According to PBEsol, the FeCoNi2B2(110) surface [#42] (3.6 Å thick film) has an E_surf of 2.8 J m-2. According to HSE06@PBE, the hafnium silicate(110) surface [#141] (7.0 Å thick film) has an IP of 9.1 eV. At the PBEsol level, the Ca2Y2CAs2(11-20) surface [#187] (6.2 Å thick film) shows a workfunction of 3.5 eV. At the PBE level, the Na4ZrCO6(100) surface [#5] (4.7 Å thick film) shows an IP of 4.1 eV. According to PBE, a neutral native oxygen interstitial in MgZnO2 [#156] (36-atom cell, μi = μi(pure element)) (remark: doubtful: it includes the strain energy of another functional's geometry) has a defect formation energy of 2.0 eV. At the PBE+D3(BJ) level, chromium silicon telluride [#148] shows a lattice constant a of 6.752 Å and a lattice constant c of 19.91 Å. Experiment gives it a = 6.758 Å (hexagonal). At the RPBE level, a gallium-for-germanium substitution in MgGe2Br6 [#164] (substituted fraction x = 1/8) (remark: doubtful: the moment doesn't fit the electron count, so bands are partly filled on this k-mesh) shows a total magnetic moment per cell of 0.778 μB and a largest local spin magnetic moment μ_spin of 0.228 μB. At the r²SCAN level, the KSrCO3F(11-20) surface [#187] (10.5 Å thick film) shows an IP of 5.7 eV. At the PBE level, CdSnAsP [#24] shows a frequency of the highest optical mode at Γ in the computed cell of 303.8 1/cm and an alloy formation enthalpy from the I-42d parent compounds CdSnAs2 and CdSnP2 of 4.854 meV/atom. At the r²SCAN level, epsilon-Ag3Sn [Pmmn] shows a V/N of 19 Å3/atom. When it is measured, the volume is 18.49 Å³/atom (diffraction). At the PET-OMat-S (machine-learned potential) level, a neutral lithium monovacancy in Li3SbTe4 [#215] (32-atom cell, μi = μi(pure element)) shows a defect formation energy of 2.4 eV. At the r²SCAN level, ThNiIn [#189] shows a lattice constant a of 7.321 Å, a lattice constant c of 4.154 Å, a theoretical density of 10.48 g cm⁻³, an average nearest-neighbour interatomic distance of 2.851 Å and a shortest interatomic distance of 2.732 Å. Experimentally, ThNiIn (P-62m) has a = 7.367 Å (Fe2P type, along a). At the PBEsol level, In5NP3As [#44] shows an enthalpy of formation of -0.1 eV atom⁻¹. According to PBEsol, the (001) surface of TlCl [Fm-3m] (9.8 Å film) has a computed lowest direct bandgap of 2.728 eV. When bulk TlCl (Pm-3m) is measured, the smallest direct gap is 3.42 eV. According to PBEsol, a palladium-for-platinum substitution in FePtNi6 [#123] (substituted fraction x = 1/4) has a lattice constant a of 3.549 Å, a lattice constant c of 7.060 Å, an average bond length at the dopant site (12 nearest neighbors) of 2.544 Å and a volume change per atom of -0.174 %. At the LDA+U level, Zn2SO [#115] (remark: doubtful: it includes the strain energy of another functional's geometry) shows an alloy formation enthalpy from the F-43m parent compounds ZnO and ZnS of 102.6 meV/atom. According to PBEsol, MnSe2 [Pa-3] (remark: not the ground state) has a V/N of 16 Å3/atom. At the PBE+D3(BJ) level, NbW3S3Se5 [#6] shows an electronic DOS in a window of about ±0.4 eV centered on the Fermi energy of 0.249 states/eV per atom. At the PBE level, the ZrPtSi2(010) surface [#26] (6.9 Å thick film) shows a workfunction of 3.0 eV. According to vdW-DF-cx, a two-dimensional (2D) nanosheet of BiSbTe3 [#160] (N = 3 layers) (remark: doubtful) has an EA of 4.5 eV. According to PBEsol, a (001) thin film of titanium disilicide (thickness of about 8 Å, with substitution of the outermost Ti by Nb) has a workfunction of 4.1 eV. At the PBE0@PBE level, the (0001) surface of alpha-quartz GeO2 [P3221] (7.6 Å film) shows a computed lowest direct bandgap of 5.244 eV. As measured, bulk GeO2 (hexagonal, quartz type, P3121) has a band gap of 6.6 eV. At the r²SCAN level, the AgAuCuSn(11-20) surface [#156] (8.4 Å thick film) shows a computed VBM–CBM gap of 0.0 eV. According to PBEsol, the (100) surface of Li3AgCl3Br [I4mm] (10.3 Å film) has an EA of 3.1 eV.